Simulation summary

[GLLB-SC] hexagonal MoSeTe (P-6m2, hexagonal), -1.5% equibiaxial strain in (0001): calculated lowest direct bandgap = 0.970 eV
[PET-OMat-S (machine-learned potential)] trigonal CuAg2ClBr2 (P3m1, trigonal): lowest zone-centre optic mode frequency (negative when imaginary) = -53.86 cm-1
[DFT-PBEsol] hexagonal AlBaBO3F2 (P-62c, hexagonal), -0.75% [0001] uniaxial strain: average volume per atom = 11.9 Å³ per atom; vs expt.: unstrained AlBaBO3F2 (P63/m): volume = 12.12 Å³/atom (diffraction)
[DFT (r2SCAN)] Na3YBr6 (Fm-3m), at 6 GPa: lattice parameter a = 10.45 Å, ρ_calc = 3.713 g/cm3, average distance from each atom to its closest neighbor = 2.804 Å, minimum first-shell coordination distance d_min of Y = 2.651 Å, maximum first-shell bond length around yttrium = 2.651 Å, ΔV/V = -17.33 %
[PET-MAD-S 1.6 (machine-learned potential)] orthorhombic lithium yttrium silver phosphide LiYAgP2 (Pmmm, orthorhombic) (remark: doubtful: it relaxed to a cell whose proportions differ from the given one's by over 8%): Voigt–Reuss–Hill shear modulus = 30.70 GPa, VRH Young's modulus = 80.88 GPa, ν_VRH = 0.317, polycrystalline longitudinal sound velocity = 4.780 km s⁻¹, transverse sound velocity vt of the polycrystalline aggregate = 2.473 km s⁻¹, θD from elastic constants = 317.0 K
[DFT-PBE] In2GeSiO7 (Cm): electron effective mass m* = 0.27 m_0
[PBE+D3] chalcopyrite copper indium selenide, +1.5% equibiaxial strain in (001): average volume per atom = 24.6 Å³ per atom; vs expt.: unstrained CuInSe2 (I-42d): volume = 24.24 Å³/atom (diffraction)
[DFT-PBE] monoclinic Al2GaBN4 (Pm, monoclinic): hole effective mass (harmonic mean over directions) = 0.692 m_0
[DFT-PBE] Sn2SSe3, sheet (remark: doubtful): ionization energy = 5.97 eV
[PET-OMAD-S (machine-learned potential)] Hf2NbTa2C5 (Imm2): average volume per atom = 11.4 Å³ per atom
[PET-OMat-S (machine-learned potential)] ScPb2TaO6 (Amm2), -2% biaxial strain in the (001) plane (remark: without LO-TO splitting): maximum zone-center phonon frequency (no LO-TO splitting) = 768 cm-1; vs expt.: unstrained ScPb2TaO6 (Fm-3m): highest zone-centre phonon = 830 cm⁻¹ (Raman scattering)
[DFT-PBEsol] cubic cadmium scandium oxide CdSc2O4 (Fd-3m, cubic), at the lattice parameters of CdGa2O4: lowest zone-centre optic mode frequency (negative when imaginary) = 74.63 cm-1
[DFT (LDA)] tetragonal cesium yttrium cadmium nitride CsYCdN2 (P-4m2, tetragonal) (remark: doubtful: the gap is so narrow that the bands may be inverted): electron effective mass m* = 0.25 m_0
[MACE-MPA-0 (machine-learned potential)] monoclinic cadmium copper oxide CdCu3O4 (Pm, monoclinic): lowest zone-centre optic mode frequency (negative when imaginary) = 51.41 cm-1
[PET-OMat-S (machine-learned potential)] eta2-CuAl, +2.4% equibiaxial strain in (100): average volume per atom = 14.4 Å³ per atom; vs expt.: unstrained CuAl (C2/m): volume = 14.03 Å³/atom (diffraction)
[PBE+U] monoclinic titanium manganese silver oxide Ti4Mn2Ag3O13 (C2/m, monoclinic): formation energy per atom = -2.38 eV atom⁻¹
[DFT (r2SCAN)] orthorhombic LaAlO3 (lanthanum aluminum oxide) (Imma, orthorhombic): average volume per atom = 10.9 Å³ per atom; vs expt.: LaAlO3 (Pm-3m): volume = 11.08 Å³/atom (diffraction)
[DFT-PBEsol] trigonal HgPb3STe3 (P3m1, trigonal): formation energy per atom = -0.17 eV atom⁻¹
[PBE+U] orthorhombic V6KO15F (Amm2, orthorhombic): formation energy per atom = -2.23 eV atom⁻¹
[DFT (r2SCAN)] tetragonal SbBP2 (P-4m2, tetragonal): density of states within about 0.2 eV of the Fermi energy = 0.302 states/eV per atom
[r2SCAN+D3(BJ)-ATM] rhombohedral copper aluminum titanium oxide CuAlTi2O6 (R3, rhombohedral), -2.25% equibiaxial strain in (0001): average volume per atom = 9.5 Å³ per atom
[rev-vdW-DF2] orthorhombic silver hafnium molybdenum fluoride Ag2HfMoF12 (Cmmm, orthorhombic), at a pressure of 6 GPa: lattice parameter a = 7.006 Å, cell length c = 8.935 Å, ρ_calc = 5.639 g/cm3, average distance from each atom to its closest neighbor = 1.956 Å, minimum first-shell coordination distance d_min of Ag = 2.208 Å, maximum first-shell bond length around silver = 2.208 Å
[vdW-DF-C09] CsCl-type AgSc: bulk elastic modulus = 96 GPa
[DFT-PBE] B2 RuNb: density of states within about 0.2 eV of the Fermi energy = 1.588 states/eV per atom, Fermi velocity averaged over the Fermi surface = 3.087 10⁵ m/s